{"formula": "diamond cubic Si", "sg": "Fd-3m", "xc": "GFN1-xTB (tight binding)", "ν (Hill average)": 0.265, "Vickers hardness (empirical model) [GPa]": 7.072, "longitudinal sound speed in the polycrystalline material [km s⁻¹]": 8.309, "S-wave velocity of the polycrystalline material [km s⁻¹]": 4.698, "elastic Debye temperature θD [K]": 555.4, "experimental value": "Poisson's ratio 0.22 (298 K), Knoop hardness 1150 kgf/mm² (diamond, 300 K), longitudinal speed of sound 9.04 km/s, transverse speed of sound 5.4 km/s, Debye temperature 645 K (diamond, 300 K)"}
{"formula": "rock-salt BaSe", "sg": "Fm-3m", "xc": "r²SCAN", "ν (Hill average)": 0.250, "longitudinal sound speed in the polycrystalline material [km s⁻¹]": 3.779, "S-wave velocity of the polycrystalline material [km s⁻¹]": 2.182, "elastic Debye temperature θD [K]": 216.5}
{"formula": "ZnO", "sg": "R-3m", "case": "on the lattice of NiO", "xc": "GGA-PBE", "ν (Hill average)": 0.347, "longitudinal sound speed in the polycrystalline material [km s⁻¹]": 7.163, "S-wave velocity of the polycrystalline material [km s⁻¹]": 3.465, "elastic Debye temperature θD [K]": 553.2, "experimental value": "unstrained ZnO (P63mc): Poisson's ratio 0.358 (single crystal), longitudinal speed of sound 6340 m/s, or 6.34 km/s, Debye temperature 416 K; unstrained ZnO (zincite, P63mc): transverse speed of sound 2.95 km/s"}
{"formula": "WO3", "sg": "Pm-3m", "case": "on the lattice of ReO3", "xc": "r²SCAN+SOC", "ν (Hill average)": 0.294, "longitudinal sound speed in the polycrystalline material [km s⁻¹]": 8.232, "S-wave velocity of the polycrystalline material [km s⁻¹]": 4.446, "elastic Debye temperature θD [K]": 626.0, "experimental value": "unstrained WO3 (phase not stated): Debye temperature 380 K (1 to 55 K, calorimetric, heat capacity)"}
{"formula": "TiBaO3", "sg": "Pm-3m", "case": "on the lattice of BaTaO3", "xc": "GGA-PBEsol", "ν (Hill average)": 0.206, "longitudinal sound speed in the polycrystalline material [km s⁻¹]": 6.592, "S-wave velocity of the polycrystalline material [km s⁻¹]": 4.013, "elastic Debye temperature θD [K]": 554.1, "experimental value": "unstrained TiBaO3 (P4mm): Poisson's ratio 0.31 (polycrystal), longitudinal speed of sound 5.3 km/s (piezoelectric transducer material), transverse speed of sound 3.03 km/s (density 5.5 g/cm3)"}
{"formula": "PbSe", "sg": "Fm-3m", "case": "on the lattice of BaSe", "xc": "GGA-PBEsol", "ν (Hill average)": 0.117, "longitudinal sound speed in the polycrystalline material [km s⁻¹]": 2.474, "S-wave velocity of the polycrystalline material [km s⁻¹]": 1.630, "elastic Debye temperature θD [K]": 162.2, "experimental value": "unstrained PbSe (NaCl type, Fm-3m): longitudinal speed of sound 3220 m/s, transverse speed of sound 1.76 km/s; unstrained PbSe (cubic, Fm-3m): Debye temperature 138 K (single crystal); unstrained PbSe (rock salt, Fm-3m): Poisson's ratio 0.29 (ultrasonic sound velocity)"}
{"formula": "half-Heusler ScAuSn", "sg": "F-43m", "xc": "r²SCAN", "ν (Hill average)": 0.284, "longitudinal sound speed in the polycrystalline material [km s⁻¹]": 4.362, "S-wave velocity of the polycrystalline material [km s⁻¹]": 2.394, "elastic Debye temperature θD [K]": 281.2}
{"formula": "FeMgCaH6", "sg": "F-43m", "xc": "LDA", "ν (Hill average)": 0.213, "longitudinal sound speed in the polycrystalline material [km s⁻¹]": 7.126, "S-wave velocity of the polycrystalline material [km s⁻¹]": 4.302, "elastic Debye temperature θD [K]": 711.7}
{"formula": "cubic BiLi3", "xc": "GGA-PBEsol", "ν (Hill average)": 0.191}
{"formula": "Al4AsP3", "sg": "P-43m", "xc": "LDA", "ν (Hill average)": 0.273, "Vickers hardness (empirical model) [GPa]": 6.933, "longitudinal sound speed in the polycrystalline material [km s⁻¹]": 7.257, "S-wave velocity of the polycrystalline material [km s⁻¹]": 4.055, "elastic Debye temperature θD [K]": 491.1}
{"formula": "GaLaLi2", "sg": "Fm-3m", "xc": "GGA-PBE", "ν (Hill average)": 0.261, "longitudinal sound speed in the polycrystalline material [km s⁻¹]": 3.997, "S-wave velocity of the polycrystalline material [km s⁻¹]": 2.274, "elastic Debye temperature θD [K]": 275.1}
{"formula": "NbHf3N4", "sg": "Pm-3m", "xc": "GGA-PBE", "ν (Hill average)": 0.272, "longitudinal sound speed in the polycrystalline material [km s⁻¹]": 6.212, "S-wave velocity of the polycrystalline material [km s⁻¹]": 3.478, "elastic Debye temperature θD [K]": 511.5}
{"formula": "PbSc3C", "sg": "Pm-3m", "xc": "WC", "ν (Hill average)": 0.188, "longitudinal sound speed in the polycrystalline material [km s⁻¹]": 5.784, "S-wave velocity of the polycrystalline material [km s⁻¹]": 3.584, "elastic Debye temperature θD [K]": 446.0}
{"formula": "cubic perovskite PbKBr3", "xc": "revPBE+D3(BJ)", "ν (Hill average)": 0.318}
{"formula": "rock-salt HfC", "sg": "Fm-3m", "xc": "GGA-PBEsol", "ν (Hill average)": 0.197, "longitudinal sound speed in the polycrystalline material [km s⁻¹]": 6.317, "S-wave velocity of the polycrystalline material [km s⁻¹]": 3.881, "elastic Debye temperature θD [K]": 552.2, "experimental value": "Poisson's ratio 0.17 (298 K, approximate value), Debye temperature 549 K (NaCl type, calorimetric)"}
{"formula": "zinc-blende CdSe", "sg": "F-43m", "xc": "GGA-PBEsol", "ν (Hill average)": 0.366, "longitudinal sound speed in the polycrystalline material [km s⁻¹]": 3.591, "S-wave velocity of the polycrystalline material [km s⁻¹]": 1.652, "elastic Debye temperature θD [K]": 182.0, "experimental value": "CdSe (P63mc): Poisson's ratio 0.37, longitudinal speed of sound 3.86 km/s (300 K), transverse speed of sound 1.59 km/s, Debye temperature 181.7 K (at 0 K)"}